Calculated properties

Q: What does r²SCAN give for Sc2Hf2N3 [C2/m]?
A: The volume is 13.2 Å³/atom.

Q: What does r²SCAN give for TaWB [C2/m] (ISPIN = 1)?
A: The volume is 12.8 Å³/atom.

Q: What does r²SCAN give for Sc5P4Se [I4/m]?
A: The volume is 19.1 Å³/atom.

When ZrPt (Pm-3m) is measured, the volume is 18.13 Å³/atom (diffraction).
Task: estimate the r2SCAN+rVV10 result for ZrPt [Cmcm].
Answer: volume 18.9 Å³/atom

Task: estimate the r2SCAN0 result for NaCa26O27 [Fm-3m].
Answer: volume 13.6 Å³/atom

Task: estimate the r²SCAN result for Pt7Al [Fm-3m].
Answer: volume 15.1 Å³/atom

Task: estimate the r2SCAN+rVV10 result for Ba2ScRuO6 [Fm-3m].
Answer: volume 13.3 Å³/atom

Task: estimate the r²SCAN result for ErPtAs [P63/mmc].
Answer: volume 19.6 Å³/atom

Task: estimate the r2SCAN+rVV10 result for BiCrSb14Te24 [Cm].
Answer: volume 32.6 Å³/atom

Q: What does HSE06 give for NaCr3O8 [C2/m]?
A: The volume is 13.5 Å³/atom.

Task: estimate the r²SCAN result for Ac3Rh2 [R-3].
Answer: volume 29.6 Å³/atom

Q: What does r²SCAN give for Ag2InGaTe2Se2 [C2]?
A: The volume is 29.3 Å³/atom.

Task: estimate the r2SCAN+rVV10 result for Zn3Ga2Se6 [P3m1].
Answer: volume 22.7 Å³/atom

Task: estimate the r²SCAN result for Zr3GeO [Cmcm].
Answer: volume 16.8 Å³/atom

Task: estimate the r²SCAN result for NbCo47Ga16 [Fmm2].
Answer: volume 11.6 Å³/atom

Task: estimate the r2SCAN+rVV10 result for TiPt2Cu [I4/mmm].
Answer: volume 14.1 Å³/atom

In the lab, Mg3NF3 (Pm-3m) shows a volume of 10.71 Å³/atom (diffraction).
Task: estimate the r²SCAN result for Mg3NF3 [Pm-3m].
Answer: volume 10.6 Å³/atom

Q: What does r²SCAN give for Sc2S3 [Fddd]?
A: The volume is 21.4 Å³/atom.

Task: estimate the r2SCAN+rVV10 result for ReTe2 [P-1].
Answer: volume 26.0 Å³/atom

Q: What does r²SCAN give for La3Ac [I4/mmm]?
A: The volume is 39.2 Å³/atom.

Q: What does r²SCAN give for Ru16Si15Sb [Fm-3m]?
A: The volume is 12.7 Å³/atom.

Task: estimate the r2SCAN+rVV10 result for La3Pd4Ga7 [C2/m].
Answer: volume 19.4 Å³/atom

Task: estimate the r²SCAN result for ScF [Fm-3m] (ISPIN = 1).
Answer: volume 13.6 Å³/atom

Task: estimate the r2SCAN+rVV10 result for Y3Te2S [C2/m].
Answer: volume 26.2 Å³/atom